First-principles data

LaAu2Ge2 [I4/mmm] by PBEsol → a-axis length 4.412 Å, lattice parameter c 10.47 Å, D_calc 11.05 g/cc, mean nearest-neighbor separation 2.697 Å; vs experimental value: a = 4.422, c = 10.45 Å (ThCr2Si2-type tetragonal, 300 K, powder XRD)